{"compound": "TaSbO5", "space_group": "P2/m, no. 10", "method": "r²SCAN", "theoretical density [g cm⁻³]": 6.679, "average distance from each atom to its closest neighbor [Å]": 1.927, "cell parameter a [Å]": 3.847, "b lattice parameter [Å]": 3.811, "c [Å]": 13.00, "lattice parameter β (conventional cell) [°]": 93.44}
{"compound": "SbO2", "space_group": "P4_2/mnm, no. 136", "method": "GGA-PBEsol", "density of states within about 0.2 eV of the Fermi energy [states/eV per atom]": 0.313}
{"compound": "B1 VC", "method": "revPBE", "density of states within about 0.2 eV of the Fermi energy [states/eV per atom]": 0.587, "Fermi velocity averaged over the Fermi surface [10⁵ m/s]": 4.514, "Hill shear modulus [GPa]": 207.8, "E_Hill [GPa]": 505.7, "elastic tensor component C11 [GPa]": 621.4, "elastic tensor component C12 [GPa]": 135.3, "lab value": "shear modulus 157 GPa (298 K), Young's modulus 421.69 GPa (293 K)"}
{"compound": "AuZn", "space_group": "P63/mmc", "method": "GGA-PBEsol", "atomic volume [Å³ per atom]": 18.1, "lab value": "AuZn (Pm-3m): volume 15.48 Å³/atom (diffraction)"}
{"compound": "In3GaP4", "space_group": "R3m", "method": "GGA-PBEsol", "electron effective mass m* [mₑ]": 0.06}
{"compound": "Ag2CuSn", "space_group": "Pmm2", "system": "+1.5% shear strain between [001] and [100]", "method": "rev-vdW-DF2", "density of states within about 0.2 eV of the Fermi energy [states/eV per atom]": 0.256}
{"compound": "WS2", "system": "sheet", "method": "GGA-PBE", "conduction band minimum below the vacuum level [eV]": 3.87}
{"compound": "Ta2MoCN2", "space_group": "Amm2", "method": "PET-OMat-S (machine-learned potential)", "B0 [GPa]": 304}
{"compound": "Mn2Fe3", "space_group": "Fmmm, no. 69", "system": "-1.2% biaxial strain in the (001) plane", "method": "optB88-vdW", "calculated electronic band gap [eV]": 0.00}
{"compound": "In4GaNAs4", "space_group": "I-4m2, no. 119", "method": "GGA-PBEsol", "theoretical density [g cm⁻³]": 5.808, "average distance from each atom to its closest neighbor [Å]": 2.461, "cell parameter a [Å]": 4.102, "c [Å]": 28.64, "average distance from the N site to its 4 nearest neighbors [Å]": 2.282}
{"compound": "ordered Cd0.4Zn0.6Te", "space_group": "R3m, no. 160", "method": "GGA-PBEsol", "lowest zone-center optical phonon frequency (negative if imaginary) [1/cm]": 22.90}
{"compound": "Al2InN3", "space_group": "Immm, no. 71", "method": "SevenNet-0+D3(BJ) (machine-learned potential)", "lowest zone-center optical phonon frequency (negative if imaginary) [1/cm]": -234.8}
{"compound": "Zr2TiSiO8", "space_group": "I-4m2, no. 119", "method": "mBJ", "electron effective mass m* [mₑ]": 1.86}
{"compound": "SnGeSi2O8", "space_group": "Immm", "system": "+2% uniaxial strain along [100]", "method": "r²SCAN", "electron effective mass m* [mₑ]": 0.32}
{"compound": "Ir2GaPb", "space_group": "P-6m2, no. 187", "method": "GGA-PBEsol", "ΔEf [eV/atom]": 0.11}
{"compound": "Pt3NiTe4", "space_group": "R3m, no. 160", "method": "rev-vdW-DF2", "atomic volume [Å³ per atom]": 22.3}